* Rb2TlMo3F12 (C2/m): HSE06 calculated electronic band gap 3.41 eV
* hexagonal Ni5CuSi3 (P63/mcm, No. 193): r²SCAN calculated electronic band gap 0.00 eV
* InGaHfCl6 (P312): HSE06 calculated electronic band gap 3.59 eV
* monoclinic K2AuTlO (P21/m, No. 11): HSE06 calculated electronic band gap 0.37 eV
* tetragonal Rb5AuBr4 (I4/mmm, No. 139): HSE06 calculated electronic band gap 3.44 eV
* rhombohedral Mg2ZrZn9 (R-3m, No. 166): r²SCAN calculated electronic band gap 0.00 eV
* trigonal Li2CrO2F (P-3m1, No. 164): HSE06 calculated electronic band gap 5.17 eV
* hexagonal LiRaAs (P63/mmc, No. 194): HSE06 calculated electronic band gap 1.30 eV
* Fe2B2O5 (P-1): HSE06 calculated electronic band gap 3.50 eV; vs measured: band gap = 3.6 eV (absorption edge from diffuse reflectance)
* triclinic CaCr2F12 (P-1, No. 2): HSE06 calculated electronic band gap 2.81 eV
* orthorhombic FrZnNiF6 (Imma, No. 74): HSE06 calculated electronic band gap 2.94 eV
* monoclinic Li2ScPaSe4 (P2/m, No. 10): HSE06 calculated electronic band gap 0.00 eV
* monoclinic Ni3PtTe8 (C2/m, No. 12): HSE06 calculated electronic band gap 0.00 eV
* monoclinic Li2NpGeSe4 (P2/m, No. 10): HSE06 calculated electronic band gap 0.99 eV
* cubic Cs2NaZrBr6 (Fm-3m, No. 225): HSE06 calculated electronic band gap 1.44 eV
* tetragonal AgGaSiSe4 (I-4, No. 82): HSE06 calculated electronic band gap 2.80 eV; vs measured: AgGaSiSe4 (orthorhombic): band gap = 2.63 eV
* monoclinic Rb2KPaS4 (P2/m, No. 10): HSE06 calculated electronic band gap 2.75 eV
* ZnNi4O5 (C2/m): HSE06 calculated electronic band gap 3.90 eV
* monoclinic Fr3PuF7 (Cm, No. 8): HSE06 calculated electronic band gap 3.93 eV
* orthorhombic C17H18OS2 (Iba2, No. 45): HSE06 calculated electronic band gap 4.37 eV
* orthorhombic Nb3O7F (Cmmm, No. 65): HSE06 calculated electronic band gap 2.21 eV; vs measured: band gap = 3.39 eV (powder, UV-Vis diffuse reflectance)
* tetragonal Tl5Te2Cl (I4/mcm, No. 140): HSE06 calculated electronic band gap 0.22 eV
* rhombohedral RbK2Ag3Bi2 (R-3m, No. 166): HSE06 calculated electronic band gap 1.47 eV
* Sr3Fe2TiO9 (P-3m1): HSE06 calculated electronic band gap 0.00 eV
* Cu7In3 (P-1): r²SCAN calculated electronic band gap 0.00 eV
* NaPdPS4 (I4/mcm): HSE06 calculated electronic band gap 2.25 eV
* monoclinic Gd2TiO5 (P21/c, No. 14): HSE06 calculated electronic band gap 5.52 eV
* orthorhombic Ca2ZnGe3 (Pmm2, No. 25): r²SCAN calculated electronic band gap 0.00 eV
* UBrCl4 (P-1): r2SCAN+rVV10 calculated electronic band gap 1.36 eV
* hexagonal RbAs4O6At (P6/mmm, No. 191): HSE06 calculated electronic band gap 3.26 eV
* LaScNpO6 (P-31c): HSE06 calculated electronic band gap 3.87 eV
* monoclinic Na3PrNd2Te6 (C2/m, No. 12): HSE06 (remark: 4f levels left out) calculated electronic band gap 1.71 eV